Simulation summary

NiCu (Pm-3m) by PBEsol => density of states within about 0.2 eV of the Fermi level 1.665 states/eV per atom, mean Fermi velocity 1.793 10⁵ m/s, spin polarisation near the Fermi level -39.17 %, largest spin moment on one atom 0.166 μB
Sc3InN4 (C2/c) by rev-vdW-DF2 => hole mass (harmonic mean over directions) 0.570 m_e
Ru6AlSi (P4/mmm) by r2SCAN => density of states within about 0.2 eV of the Fermi level 1.540 states/eV per atom
Ga2BPAs2 (Imm2), +2% biaxial strain in the (001) plane by vdW-DF-cx (remark: doubtful: the gap is so narrow that the bands may be inverted) => hole mass (harmonic mean over directions) 0.162 m_e
Ca2InSbO6 (R3) by r2SCAN => volume 12.8 Å³ per atom
chalcopyrite copper gallium sulfide, -3.6% biaxial strain in the (110) plane by LDA => volume 17.3 Å³ per atom [observed: unstrained CuGaS2 (I-42d): volume = 18.75 Å³/atom (diffraction)]
HgMgSe2 (Pmmn) by HSE06 => density of states within about 0.2 eV of the Fermi level 0.052 states/eV per atom
Co3Pd (P6_3/mmc), spins ferromagnetic by r2SCAN => density of states within about 0.2 eV of the Fermi level 0.537 states/eV per atom, spin polarisation near the Fermi level -51.39 %, largest spin moment on one atom 1.979 μB